LaTaN₂F₂ (Cmc2₁, orthorhombic), applied [001]–[010] shear of +2.25% / HSE06@PBE / calculated band gap: 3.82 eV
ordered InP₀.₆As₀.₄ (R3m, rhombohedral), +0.5% uniaxial deformation along [0001] / GFN1-xTB (tight binding) / cell volume per atom: 27.2 Å3/atom
ordered Ge₀.₂₅Si₀.₇₅C (P3m1, trigonal), with the lattice vectors of SnSi₃C₄ / GFN1-xTB (tight binding) / C33: 395.7 GPa / C44: 106.3 GPa
ReZn intermetallic (Pm3̄m, cubic) / GGA-PBE / cell volume per atom: 14.0 Å3/atom
Ge5Si7 (P3m1), -1.5% biaxial strain in the (10-10) plane / GGA-PBE / cell volume per atom: 21.2 Å3/atom
strontium aluminum nitride (Sr₃AlN₃) (P6₃/m, hexagonal) / PET-OMat-S (machine-learned potential) / formation energy: -0.85 eV/atom
ruthenium nickel silicide (RuNi₃Si₄) (Pm, monoclinic) / WC / electronic density of states near the Fermi level (within about 0.2 eV): 0.223 states/eV per atom
AlBN₂ (P4̄m2, tetragonal), +2% biaxial strain parallel to (100) / r²SCAN / CBM effective mass: 0.40 m_0
Zr₄AlPb intermetallic (P6̄m2, hexagonal) / GGA-PBE (remark: doubtful: it includes the strain energy of another functional's geometry) / formation energy: -0.26 eV/atom
Au2BrI (Amm2), +2% biaxial strain in the (010) plane, other dimensions held / PBE+D3 (remark: doubtful: it includes the strain energy of another functional's geometry) / elastic strain energy: 6.533 meV per atom
MnFe7B4 (Cmm2) / r²SCAN (remark: doubtful: it includes the strain energy of another functional's geometry) / formation energy: -0.20 eV/atom
scandium vanadium carbide (ScVC₂) (R3̄m, rhombohedral), +1.5% biaxial strain parallel to (0001) / GGA-PBE / relative change in the (0001) interplanar spacing: -0.999 %
hafnium titanium nitride (HfTi₂N₃) (P3̄m1, trigonal), +1.6% biaxial strain parallel to (112̄0) / MACE-MPA-0 (machine-learned potential) / cell volume per atom: 10.5 Å3/atom
barium titanium lead oxide (Ba₃Ti₂PbO₉) (Cmmm, orthorhombic) / r2SCAN+rVV10 / CBM effective mass: 0.47 m_0
SnZnO2 (P4mm), at 1.5 GPa / rVV10 / cell volume per atom: 16.4 Å3/atom
ordered CdS₀.₆Se₀.₄ (Cm, monoclinic), +3% biaxial strain parallel to (001) / r²SCAN / orientationally averaged effective hole mass (harmonic average): 0.296 m_0
FeSi-type RuGe / GLLB-SC / calculated band gap: 0.15 eV [experiment: band gap 0.15 eV (B20 cubic, ceramic, electrical resistivity)]
CoPS₃ (C2, monoclinic) / r2SCAN+rVV10 (remark: not the ground state; doubtful) / magnetic moment per atom: 0.00 μ_B/atom
HgZn₄Se₄Te (Imm2, orthorhombic), +1.2% biaxial strain parallel to (001) / Stillinger-Weber (force field) / cell volume per atom: 25.2 Å3/atom
Ge₂BiGaSe₅ (P3m1, trigonal) / rev-vdW-DF2 / ρ_calc: 6.285 g cm⁻³ / average distance from each atom to its closest neighbor: 2.751 Å / cell length a: 3.964 Å / c: 15.89 Å / avg. 1NN shell distance (Se site): 2.820 Å
TiGe (P63/mmc) / DFT-LDA / cell volume per atom: 20.4 Å3/atom
GeSn5N8 (F-43m), -3% uniaxial strain along [001] / SCAN (remark: doubtful) / orientationally averaged effective hole mass (harmonic average): 0.747 m_0
strontium ruthenium oxide (SrRuO₃) (Imma, orthorhombic) / GGA-PBE (remark: doubtful) / largest atomic spin magnetic moment: 1.360 μ_B [experiment: SrRuO3 (perovskite, Pnma): ordered moment 1.4 μB (for Ru, neutron diffraction)]
Sr2ZrPbO6 (P4/mmm), on the lattice of Ba2ZrPbO6 / GGA-PBE / calculated band gap: 1.80 eV